Computed values

r²SCAN+rVV10 run on BaB₂Se₆ (Cmce) finished: elongation of the equilibrium shape = 1.23, flatness of the equilibrium shape = 2.392, share of the equilibrium shape on its main form of face = 57 %, mean surface energy of the equilibrium shape = 0.28 J/m², formation energy of a 5 nm particle = -0.627 eV per atom, sphericity of the equilibrium shape = 0.76
r2SCAN meta-GGA run on MgCs₃F₅ (I4/mcm) finished: formation energy = -3.2 eV per atom
r2SCAN meta-GGA run on AlCo₂Fe₂ (R-3m), (10-17) slab finished: surface energy = 2.6 J/m²
r2SCAN meta-GGA run on Zr₃C₂N (P-3m1), point defect Neᵢ finished: binding energy of one added Ne atom = -6.67 eV, volume that one added Ne atom takes up = 14.4 Å³, change of the cell's net moment with one Ne atom added = 0.00 μB
r²SCAN+rVV10 run on LiTmTe2 (P-3m1), (10-12) surface finished: surface energy = 0.5 J/m²
r²SCAN+rVV10 run on CdMg₃Se₄ (Pmn2₁) finished: magnetic moment = 0.0 μB per atom
G0W0 with spin-orbit coupling run on Zn₄CdSe₅ (I-4m2) finished: computed band gap = 2.3 eV; vs experimental value: Cd0.2Zn0.8Se (alloy, zincblende, F-43m): band gap 2.37 eV (film, 300 K, spectroscopic ellipsometry)
revTPSS run on AuPt₂ (P-3m1), point defect Cᵢ (remark: in a cell of 12 atoms) finished: binding energy of one added C atom = -1.46 eV, volume that one added C atom takes up = 8.6 Å³
r2SCAN meta-GGA run on MAX-phase GaTi₂N finished: magnetic moment = 0.0 μB per atom
r²SCAN+rVV10 run on CdHg₃S₄ (I-42m), (001) slab finished: ionization energy = 5.8 eV
r2SCAN meta-GGA run on Zn₃Pd₂Sr (Cmcm) finished: magnetic moment = 0.0 μB per atom
r2SCAN meta-GGA run on Ba8Nb7O24 (P-3m1), (10-12) surface (remark: on (10−12), C next to Nb, H to Ba and Nb) finished: barrier to splitting gaseous CH4 in r2SCAN = 0.274 eV, barrier to splitting adsorbed CH4 in r2SCAN = 0.40 eV, transition-state energy for splitting CH4 in r2SCAN = 0.27 eV, energy of CH4's fragments side by side in r2SCAN = -0.09 eV